First-principles data

Compound	Space group	Case	Method	Result	experimental value
AgAlS2	P3m1	Co substituting for Ag, 1 in 9	DFT-PBEsol	substitutional energy 1.4 eV	-
TaSe$_2$H	R3m, No. 160	freestanding sheet, 2 layers	HSE12s	calculated band gap E$_g$ 2.7 eV	-
Pb$_3$S$_2$Se	P2$_1$/m, No. 11	-	DFT-HSE06	calculated band gap E$_g$ 0.8 eV	-
ordered Ba$_{0.5}$Sr$_{0.5}$Au$_2$(11$\bar{2}$0) slab	P6/mmm, No. 191	9.5 Å film	DFT-r2SCAN	average nearest-neighbor distance ⟨d$_{NN}$⟩ 2.945 Å; film thickness t from the outermost nuclear positions 7.139 Å; shortest interatomic distance 2.722 Å	-
Ni3Cu	R-3m	(11-20) surface, 7.4 Å film	DFT-PBEsol	work function φ 4.5 eV	-
Mn3Sn	P63/mmc	-	DFT-HSE06	electronic density of states near the Fermi level (within about 0.2 eV) 0.389 states/eV per atom; spin polarization near the Fermi level -25.82 %; largest atomic spin magnetic moment 3.583 μB	ordered moment 3 μB (for Mn, by neutron diffraction)
titanite-type CaGe$_2$O$_5$	C2/c, No. 15	Sr atom occupying a Ca lattice site (Sr$_{Ca}$), 1 in 4	DFT-r2SCAN	calculated largest spacing between adjacent energy levels near the Fermi level 3.389 eV; calculated electronic gap between occupied and empty levels 3.389 eV	-
Ga$_2$Al$_2$PSbAs$_2$	Pm, No. 6	-	GAM	modulus of rigidity (Hill average) 40.17 GPa; Hill-averaged Young's modulus 97.55 GPa; max. Γ phonon freq. (computed cell) 386.3 cm^-1; excess enthalpy over a mechanical mixture of Pmm2 Ga$_2$Al$_2$PAs$_3$ and Pmm2 Ga$_2$Al$_2$PSb$_3$ 19.28 meV/atom; Poisson's ratio (Voigt–Reuss–Hill average) 0.214; empirical-model Hv 6.066 GPa	-
FrCuAs(110) slab	C2/m, No. 12	11.9 Å film	DFT-HSE06	electron affinity (EA) 3.6 eV	-
In$_4$GaP$_3$As$_2$(100) slab	Imm2, No. 44	6.2 Å film	DFT-r2SCAN	ionisation energy 5.4 eV	-
Bi2Te3	Pnma	sheet, 2 layers	rVV10	ionisation energy 5.1 eV	Bi2Te3 (R-3m): ionisation energy 5.3 eV (photoemission threshold)
ordered Hf$_{1.5}$Zr$_{0.5}$C	R$\bar{3}$m, No. 166	vanadium atom occupying a Hf lattice site, 1 in 12	DFT-PBEsol	substitutional energy 0.9 eV	-
MgZr$_6$Bi$_2$	P$\bar{6}$2m, No. 189	-	SevenNet-0 (machine-learned potential)	modulus of rigidity (Hill average) 18.80 GPa; Hill-averaged Young's modulus 52.85 GPa; elastic stiffness coefficient c$_{11}$ 126.4 GPa; elastic stiffness coefficient c$_{12}$ 83.43 GPa; elastic stiffness coefficient c$_{13}$ 84.48 GPa; elastic stiffness coefficient c$_{33}$ 94.27 GPa	-
CaMg$_4$Ag$_2$(001) slab	P4$_2$/mnm, No. 136	9.1 Å film	DFT-PBEsol	work function φ 3.6 eV	-
WV$_3$SeTe$_7$	R3m, No. 160	-	r2SCAN+rVV10	electronic density of states near the Fermi level (within about 0.4 eV) 0.274 states/eV per atom; spin polarization near the Fermi level 32.26 %; largest atomic spin magnetic moment 1.256 μB	-
BaCu$_2$P$_2$(100) slab	P4/nmm, No. 129	6.3 Å film	DFT-PBEsol	surface formation energy 0.8 J/m^2	-